Simulation summary

[PET-MAD-S 1.6 (machine-learned potential)] rhombohedral Pd4Y3 (space group R-3), +1.5% uniaxial strain along [0001]: energy relative to the unstrained cell = 1.139 meV/atom, uniaxial stress, positive in tension = 1.180 GPa
[GGA-PBEsol] monoclinic ordered TiSi0.5Ge0.5 (space group C2/m): volume = 15 Å³ per atom
[PET-OMat-S+D3(BJ) (machine-learned potential)] Al2PAs (space group R3m): bulk modulus = 81 GPa
[GGA-PBEsol] rhombohedral WNb4CN4 (space group R3m): theoretical band gap = 0.0 eV
[PET-OMat-S (machine-learned potential)] rhombohedral InBNAs (space group R3m) (remark: without LO-TO splitting): highest zone-center phonon frequency = 921 cm⁻¹
[MACE-MPA-0 (machine-learned potential)] monoclinic Zn5MgSe6 (space group Cm): volume = 24 Å³ per atom
[GGA-PBEsol] AlSe, two-dimensional crystal: electron affinity = 3.6 eV
[GGA-PBE] ordered In0.5Ga0.5Te, two-dimensional crystal: lowest optical phonon at the zone centre (negative if imaginary) = 36.99 cm⁻¹
[GGA-PBEsol] hexagonal CaLiP (space group P-62m), -1% biaxial strain in the (0001) plane: lattice constant a = 6.840 Å, lattice constant c = 4.127 Å, density = 2.323 g/cm³, mean distance to the nearest neighbour = 2.724 Å, shortest distance from Li to its first shell of neighbours = 2.622 Å, longest distance from Li to its first shell of neighbours = 3.251 Å
[RPBE] α′-FeCo, -3% uniaxial strain along [110], other dimensions held: net magnetic moment = 2.3 μB per atom [expt.: unstrained FeCo (Pm-3m): saturation moment per atom = 2.4 μB (nearly complete atomic order)]
[SevenNet-l3i5 (machine-learned potential)] orthorhombic Ga2HgS4 (space group Ama2): shear modulus (Hill average) = 16.86 GPa, Young's modulus (Hill average) = 43.78 GPa, highest zone-centre vibration of the computed cell = 364.7 cm⁻¹, energy relative to the I-4 order = 45.14 meV/atom
[GGA-PBE] trigonal ordered Ga0.5Al0.5Sb (space group P3m1) (remark: without LO-TO splitting): highest zone-center phonon frequency = 305 cm⁻¹
[HSE] TiSeTe, two-dimensional crystal: theoretical band gap = 0.9 eV
[rSCAN] TiRu (space group Pm-3m), on the lattice of ZrRu: density of states within about 0.2 eV of the Fermi level = 0.239 states/eV per atom, mean Fermi velocity = 5.975 10⁵ m/s
[r²SCAN] Au2Cu2In3Sn (space group Pmm2): volume = 20 Å³ per atom
[GGA-PBEsol] trigonal Zn4S3O (space group P3m1), -2% biaxial strain in the (0001) plane: volume = 17 Å³ per atom
[PBE+U] Co2TiO5 (space group Cmcm): lattice constant a = 3.756 Å, lattice constant b = 9.306 Å, lattice constant c = 9.479 Å
[revTPSS] rhombohedral BiLiSe3 (space group R-3c) (remark: doubtful: it includes the strain energy of another functional's geometry): formation energy = -0.3 eV per atom
[GGA-PBE] KVO2 (space group P4/mmm): net magnetic moment = 0.5 μB per atom
[HSE06@PBE] HfGeSiO6 (space group P2): theoretical smallest direct gap = 6.247 eV
[AM05] wurtzite InP (space group P63mc): theoretical smallest direct gap = 0.716 eV [expt.: InP (P63mc): band gap = 1.42 eV (nanostructure, 300 K, photoluminescence)]
[HSE06@PBE] monoclinic Ta2O5 (space group Cm), +4.5% shear strain between [010] and [001]: theoretical smallest direct gap = 5.012 eV [expt.: unstrained Ta2O5 (Amm2): band gap = 4.0 eV (powder, diffuse reflectance)]
[GGA-PBE] tetragonal VTi3O8 (space group P-4m2), at 7.5 GPa: change in volume = -4.165 %
[PET-MAD-S 1.6 (machine-learned potential)] monoclinic HfSiC2 (space group Cm) (remark: without LO-TO splitting): highest zone-center phonon frequency = 931 cm⁻¹